Computed values

Calculations on Li2NbAsO6 (space group R3) with MACE-MPA-0 (machine-learned potential) yield a bulk modulus B of 74 GPa.
Calculations on Ga<sub>2</sub>TeSe (space group P-6m2, hexagonal) with PET-OMat-S+D3(BJ) (machine-learned potential) yield a bulk modulus B of 29 GPa.
Measurements on Ag (Fm-3m) find a bulk modulus of 101 GPa. Calculations on 3C-Ag with optB88-vdW yield a bulk modulus B of 104 GPa.
Calculations on L12 Ni<sub>3</sub>Ge (space group Pm-3m, cubic) with CHGNet 0.3.0 (machine-learned potential) yield a bulk modulus B of 183 GPa.
Calculations on In<sub>3</sub>Te<sub>4</sub> (space group Fd-3m, cubic) with MACE-MPA-0 (machine-learned potential) yield a bulk modulus B of 39 GPa.
Calculations on Mg<sub>3</sub>ZnSe<sub>4</sub> (space group P4/mmm, tetragonal) with MACE-MPA-0 (machine-learned potential) yield a bulk modulus B of 63 GPa.
Calculations on HfZrNbN<sub>3</sub> (space group P3m1, trigonal) with DFT-PBE yield a bulk modulus B of 270 GPa.
With DFT (r2SCAN), we obtain for Hg<sub>4</sub>S<sub>3</sub>Se (space group P3m1, trigonal) a bulk modulus B of 56 GPa.
Calculations on MgHg7O8 (space group P3m1) with SevenNet-0 (machine-learned potential) yield a bulk modulus B of 83 GPa.
When TaN (P-6m2) is measured, the bulk modulus is 351 GPa (powder, in situ high-pressure X-ray diffraction). With DFT-PBE, we obtain for TaN (space group P-6m2, hexagonal) (in the unit cell of WN) a bulk modulus B of 424 GPa.
In the lab, Ir2P (Fm-3m) shows a bulk modulus of 306 GPa (cubic anti-fluorite (CaF2-type), 300 K, synchrotron powder XRD in diamond anvil cell). With DFT-PBE, we obtain for antifluorite Ir<sub>2</sub>P a bulk modulus B of 282 GPa.
Calculations on Fe<sub>5</sub>Co<sub>4</sub>Pd (space group P4/m, tetragonal) with PET-OMat-S (machine-learned potential) yield a bulk modulus B of 172 GPa.
Calculations on CdMn<sub>5</sub>Se<sub>6</sub> (space group C2/m, monoclinic) with MACE-MPA-0 (machine-learned potential) (remark: not the ground state) yield a bulk modulus B of 59 GPa.
With DFT-PBEsol, we obtain for MoNi (space group P4/mmm, tetragonal) a bulk modulus B of 261 GPa.
Calculations on TiCo2Al (space group P4/mmm) with DFT (r2SCAN) yield a bulk modulus B of 177 GPa.
With PBE+D3(BJ), we obtain for Sb4O3S3 (space group C2) a bulk modulus B of 17 GPa.
Calculations on SiSn (space group P3m1, trigonal) with GFN1-xTB (tight binding) yield a bulk modulus B of 64 GPa.
Calculations on LuGa<sub>2</sub>AlO<sub>6</sub> (space group Cm, monoclinic) with SevenNet-l3i5 (machine-learned potential) yield a bulk modulus B of 141 GPa.
In experiments on C (Fd-3m), the bulk modulus is 420 GPa (diamond, single crystal). With rev-vdW-DF2, we obtain for diamond (C) a bulk modulus B of 438 GPa.
Calculations on PtNiAl (space group P3m1) with EAM (force field) (remark: doubtful: it relaxed to a cell whose proportions differ from the given one's by over 8%) yield a bulk modulus B of 155 GPa.
With PET-OMat-S (machine-learned potential), we obtain for Na3AuCl4 (space group I4/mmm) a bulk modulus B of 29 GPa.
Calculations on MgMnSSe (space group Pmm2, orthorhombic) with PET-OMat-S (machine-learned potential) (remark: not the ground state) yield a bulk modulus B of 51 GPa.
Experimentally, AlNi (Pm-3m) has a bulk modulus of 158 GPa. With DFT-PBEsol, we obtain for CsCl-type AlNi a bulk modulus B of 174 GPa.
Calculations on ZrCrN<sub>2</sub> (space group P-3m1, trigonal) with SevenNet-l3i5 (machine-learned potential) (remark: not the ground state) yield a bulk modulus B of 180 GPa.
Experiment gives GaP (F-43m) a bulk modulus of 88 GPa (293 K). Calculations on GaP (space group P-6m2, hexagonal) with r2SCAN+rVV10 yield a bulk modulus B of 44 GPa.
With MACE-MPA-0 (machine-learned potential), we obtain for Co<sub>2</sub>Ni<sub>2</sub>SiGe<sub>3</sub> (space group Pm, monoclinic) a bulk modulus B of 149 GPa.
Experimentally, Cu (Fm-3m) has a bulk modulus of 137 GPa. Calculations on fcc Cu with DFT-PBE yield a bulk modulus B of 152 GPa.
Calculations on CuNa<sub>2</sub>SbI<sub>6</sub> (space group P4/m, tetragonal) with PET-MAD-S 1.6 (machine-learned potential) yield a bulk modulus B of 24 GPa.
With MACE-MPA-0 (machine-learned potential), we obtain for Ba<sub>3</sub>CaSb<sub>2</sub>O (space group P4/mmm, tetragonal) a bulk modulus B of 27 GPa.
Calculations on Ag3Hg (space group Pm-3m) with PET-OMAD-S (machine-learned potential) yield a bulk modulus B of 111 GPa.
With DFT-PBEsol, we obtain for Sr2VMoO6 (space group Fm-3m) (remark: not the ground state; doubtful) a bulk modulus B of 200 GPa.
With MACE-MPA-0 (machine-learned potential), we obtain for RbNiP<sub>3</sub>O<sub>9</sub> (space group R3, rhombohedral) a bulk modulus B of 38 GPa.